Computed values

rutile GeO2 in P42/mnm; r²SCAN; theoretical density: 6.19 g/cm³; decomposition energy (negative if stable): -471 meV/atom; E_coh per atom: 4.97 eV atom⁻¹ [measured: density 6.2777 g/cm³ (rutile, 298 K, X-ray density), cohesive energy 340.9 kcal/mol (rutile)]
monoclinic Zr3ZnGa3 in C2/m, monoclinic; RPBE (remark: +0.60 eV on another face); energy of adsorption of H minus that of CO using the Hammer–Hansen–Nørskov revised PBE (RPBE) functional: 1.30 eV
Ge8Se7S in P-1; the Wannier-Mott model (on r2SCAN's masses and permittivity) (remark: by the Wannier-Mott model); computed electron–hole binding energy counted in the optical gap E_opt: 0.02 eV
Te2O3F2 in P-1; G₀W₀@r2SCAN; computed minimum direct gap minus fundamental gap from G0W0, excluding exciton binding: 0.20 eV
hexagonal Zr5SnSb3 in P63/mcm, hexagonal, (11-22) surface; r²SCAN; workfunction: 3.9 eV
tetragonal CoAl5 in I4/mcm, tetragonal, H in an interstitial position (H_i); r²SCAN; binding energy E_b of one inserted H atom: -0.41 eV; excess volume of the cell with one added H atom over the pristine cell: 1.8 Å3; H-induced change in net cell magnetic moment (one atom added): 0.00 Bohr magnetons
beta-Sr2SiO4; G₀W₀@r2SCAN; computed E_g^G₀W₀: 7.50 eV
SrZn4O5 in P3m1; r²SCAN; formation energy from the elements: -1.8 eV atom⁻¹
β-NaFeO2-type CdGeN2, (100) surface; r2SCAN+rVV10; IP: 5.4 eV
monoclinic Cu2PSe3 in C2/m, monoclinic; r²SCAN; magnetic moment per atom: 0.0 μ_B/atom
SrLa2O4 in Pnma; r²SCAN; incompressibility: 86 GPa
NbMoS4 in Pm; rev-vdW-DF2; magnetic moment per atom: 0.0 μ_B/atom
rhombohedral PrIrCl in R-3m, rhombohedral; r2SCAN+D4; elongation of the Wulff shape: 1; surface area fraction of the dominant form on the equilibrium crystal shape: 83 %
Bi2GaO5 in Cc, (10-1) surface; r²SCAN (remark: may be polar); surface energy: 0.7 J/m²
tetragonal ScAsTe in P4/nmm, tetragonal; r²SCAN; volume: 22 Å³/atom
tetragonal Ta2Pd3 in I4/mmm, tetragonal, (001) surface; r²SCAN; workfunction: 4.2 eV
orthorhombic Y2TeS2 in Immm, orthorhombic; r2SCAN+rVV10; theoretical density: 4.11 g/cm³; decomposition energy (negative if stable): 15 meV/atom; E_coh per atom: 5.63 eV atom⁻¹
tetragonal BaTiN2 in P4/nmm, tetragonal; the study of doping limits (r2SCAN, against HSE06's band edges); p-type dopability limit above the valence band edge: 0.40 eV; n-type doping limit below the CBM: -1.03 eV
monoclinic La2C2Te in C2/c, monoclinic, (31-1) surface; r2SCAN+rVV10; workfunction: 2.8 eV
orthorhombic Pd4ZnSi in Pnma, orthorhombic, (114) surface; RPBE; CO adsorption energy (RPBE): -1.09 eV; COOH adsorption energy (RPBE): -0.26 eV; CO adsorption energy minus COOH adsorption energy using the RPBE functional: -0.83 eV
perovskite YRuO3; r²SCAN; largest atomic magnetic moment: 0.58 Bohr magnetons; saturation magnetization: 0.00 T; FM stabilisation energy against the most favourable competing order: -9 meV per magnetic atom [measured: ordered moment 0.33 μB (for Ru, 1.7 K, neutron powder diffraction)]
BeTe in F-43m; G₀W₀@r2SCAN (with r2SCAN's spin-orbit coupling added); computed direct QP gap (G₀W₀+SOC): 4.75 eV; computed energy difference between the lowest direct and fundamental quasiparticle gaps (G₀W₀ including spin–orbit coupling): 1.79 eV
orthorhombic LaTa2N4 in Pnma, orthorhombic; r²SCAN; computed bandgap: 0.0 eV
BiCd2SbO6 in P21; r²SCAN; incompressibility: 117 GPa